At the B3LYP level, ordered Cd0.25Zn0.75S (Amm2) (ε_biax = +1.6% in the (001) plane) shows a computed smallest valence-to-conduction band gap at the same k-point of 3.089 eV. Experiment gives Cd0.25Zn0.75S (alloy, P63mc) a band gap of 3.2 eV (film, optical absorption).

At the r2SCAN+rVV10 level, Co2 Ga1 Y3 (P4/mmm) (ε_biax = -2.25% in the (001) plane) shows a magnetization M of 0.2 μB per atom.

According to rVV10, In4 Sn1 Te7 (P-3m1) has a DOS within ~0.4 eV of EF of 0.421 states/eV per atom, a Hill-averaged shear modulus GH of 10.82 GPa, a VRH-averaged elastic modulus E of 29.41 GPa, a C11 of 61.95 GPa, a C12 of 28.76 GPa and a C13 of 25.35 GPa.

At the HSE06 hybrid DFT level, Al2 As1 Ga3 N2 P2 (Cm) shows a mean atomic volume of 16 Å³/atom.

At the DFT (PBEsol) level, Cu3 Mo1 Zn2 (P4/mmm) shows a DOS within ~0.2 eV of EF of 0.450 states/eV per atom, a Hill-averaged shear modulus GH of 54.23 GPa, a VRH-averaged elastic modulus E of 146.5 GPa, a C11 of 231.1 GPa, a C12 of 131.6 GPa and a C13 of 139.1 GPa.

According to r2SCAN meta-GGA, ZrZn2 (P-62m) (remark: doubtful) has an intrinsic resistivity at 300 K of 90 micro-ohm cm.

According to BEEF-vdW, wurtzite GaN (P6_3mc) ([0001]–[1-100] shear strain: +3%) has a strain-induced change in total energy of 2.940 meV per atom and a shear stress τ of 2.641 GPa.

At the rev-vdW-DF2 level, Au2 Ba2 Sn1 (C2/m) shows a DOS within ~0.4 eV of EF of 0.444 states/eV per atom.

At the DFT (PBEsol) level, BeZn3Te2S2 (C2) shows a mh* (harmonic average over directions) of 0.330 mₑ, a Hill-averaged shear modulus GH of 33.09 GPa, a VRH-averaged elastic modulus E of 84.93 GPa, a highest zone-center phonon frequency of the computed cell of 522.1 cm-1, an energy relative to the composition-weighted average of BeZn3Te4 and BeZn3S4 in their I-42m forms of 38.23 meV per atom and a Poisson's ratio from the Hill-averaged bulk and shear moduli of 0.283.

According to PET-OMat-S (machine-learned potential), GaIn4As3N2 (Imm2) has an incompressibility of 69 GPa.

According to r2SCAN meta-GGA, Ba1 Cu1 Sn1 Zn1 (R3m) has a lowest optical phonon frequency at Γ (imaginary shown as negative) of 59.00 cm-1.

According to r2SCAN+rVV10, Cu1 In4 Ir1 Sr2 (Amm2) has an E_f of -0.5 eV/atom.

According to DFT (PBEsol), Cu2 Ge1 S1 Te2 (Imm2) (+1.5% [001] uniaxial strain) (remark: without LO-TO splitting) has a highest-frequency Γ mode without LO–TO splitting of 300 cm-1.

According to r2SCAN+D3(BJ), RbScF2BrCl (I4/mmm) has an average electronic part of the relative permittivity of 2.695, a long-wavelength index of refraction (isotropic average) of 1.642 and a linear birefringence (e-ray index minus o-ray index) of 0.155.

At the HSE06 hybrid DFT level, Ga5 In1 P5 Sb1 (P3m1) (ε_biax = -1.2% in the (0001) plane) shows a computed band gap Eg of 0.6 eV.

At the Stillinger-Weber (force field) level, ordered Cd0.25Hg0.75Te (I-42m) (remark: without LO-TO splitting) shows a highest-frequency Γ mode without LO–TO splitting of 187 cm-1.

According to PET-OMAD-S (machine-learned potential), InAl2SbAs2 (P3m1) (remark: without LO-TO splitting) has a highest-frequency Γ mode without LO–TO splitting of 351 cm-1.

At the PET-OMat-S+D3(BJ) (machine-learned potential) level, ordered Cs1.5Rb0.5AgBi (Pm) shows an incompressibility of 13 GPa.

At the DFT (PBEsol) level, Mo1 N2 Zn1 (P6_3/mmc) (ε_biax = +0.75% in the (10-10) plane) shows a computed smallest valence-to-conduction band gap at the same k-point of 1.485 eV.

According to rVV10, AuSeCl (P-1) (remark: doubtful) has a mh* (harmonic average over directions) of 1.677 mₑ.

At the DFT (PBEsol) level, ordered In0.75Ga0.25As (P-4m2) (ε_biax = -0.75% in the (110) plane) (remark: without LO-TO splitting) shows a highest-frequency Γ mode without LO–TO splitting of 242 cm-1.

According to AFQMC, cubic InP (F-43m) has an incompressibility of 77 GPa. Experiment gives it a bulk modulus of 72.9 GPa.

At the OFR2 level, Be1 Se2 Zn1 (P3m1) (-3% [0001] uniaxial strain) shows a strain-induced change in total energy of 8.043 meV per atom and a uniaxial stress σ (positive in tension) of -4.358 GPa.

At the DFT (PBEsol) level, Ni3 Ti1 (Pm-3m) (in the unit cell of TiIr3) shows a magnetization M of 0.0 μB per atom.

At the HSE06 hybrid DFT level, ordered PbSnSeTe0.5S0.5 (Cm) shows a mh* (harmonic average over directions) of 0.113 mₑ and an energy relative to the composition-weighted average of PbSnSeTe and PbSnSeS in their C2/m forms of 4.154 meV per atom.

According to r2SCAN meta-GGA, Ag2 Au1 Pd2 Sn1 (P1) has a mean atomic volume of 17 Å³/atom.

According to HSE06 hybrid DFT, ordered Zr0.5Ti0.5TaSi (I4mm) (remark: doubtful: the cell and its end members may not have kept one structure) has an energy relative to the composition-weighted average of ZrTaSi and TiTaSi in their I4/mmm forms of 16.81 meV per atom.

According to HSE06 hybrid DFT, Al1 Ga2 N3 Zr6 (C2/m) has a mean atomic volume of 16 Å³/atom.

At the HSE06 hybrid DFT level, Mo2 Ni1 Rh1 (Cmmm) shows a computed band gap Eg of 0.0 eV.

According to r2SCAN+rVV10, CaSiSeO6 (P312) (remark: doubtful) has a mh* (harmonic average over directions) of 4.579 mₑ.

According to HLE17, Cs1 Sb1 Zn1 (P6_3/mmc) has a mh* (harmonic average over directions) of 0.095 mₑ.

At the DFT (PBEsol) level, ScInZnSe3 (Cmcm) (+1% biaxial strain in the (010) plane) shows a lowest optical phonon frequency at Γ (imaginary shown as negative) of 21.51 cm-1.